DFT results

- Mg6ZnMnO8 in P4/mmm: r2SCAN+U magnetic moment 0.0 μB per atom
- PaNi in Fd-3m, #227: r²SCAN volume 17 Å3/atom
- KCaBi in Pnma, #62: r²SCAN mass density 4.20 g/cm³, decomposition energy (negative if stable) -76 meV per atom, cohesive energy 2.62 eV per atom
- Cs2(OH)2·H2O in Imm2, #44: HSE calculated band-gap energy 5.5 eV
- LiBeSb in F-43m: r²SCAN mass density 4.17 g/cm³, cohesive energy 2.88 eV per atom
- Y3Sn in P6_3/mmc, #194: GGA-PBE calculated band-gap energy 0.0 eV
- RbAlF4 in P4/mmm: r2SCAN+rVV10 shear modulus G 38.5 GPa, tensile modulus 97.4 GPa
- MnCrF5 in C2/c, #15: r2SCAN+U (remark: the magnetic order is undecided) largest atomic magnetic moment 4.17 μ_B, spontaneous magnetization 1.03 T, energy advantage of parallel spin alignment over the best alternative arrangement 0.0 meV per magnetic atom
- Fe2RhSi in P4/nmm, #129: r²SCAN volume 12 Å3/atom
- aluminium oxybromide in Pca2_1, #29: HSE06+D3 calculated band-gap energy 4.5 eV
- inverse Heusler Mn2CoSb: GGA-PBE largest atomic magnetic moment 2.99 μ_B, spontaneous magnetization 0.87 T, absolute spin polarisation at the Fermi level 98 %, energy advantage of parallel spin alignment over the best alternative arrangement 1 meV per magnetic atom [measured: saturation moment per atom 0.98 μB (polycrystal, 5 K, SQUID)]
- copper trifluoride in R-3c, #167: HSE calculated Eg^dir 3.82 eV, mass density 4.38 g/cm³
- CsF2 in I4/mmm, #139: r²SCAN magnetic moment 0.0 μB per atom
- potassium monosilicide in I-43m, #217: r²SCAN mass density 1.01 g/cm³, decomposition energy (negative if stable) 167 meV per atom, cohesive energy 2.73 eV per atom
- Ca4Mn3O7 in R3: r2SCAN+U mass density 4.13 g/cm³, decomposition energy (negative if stable) 22 meV per atom
- LaMo6S8 in R-3: r²SCAN enthalpy of formation -1.1 eV per atom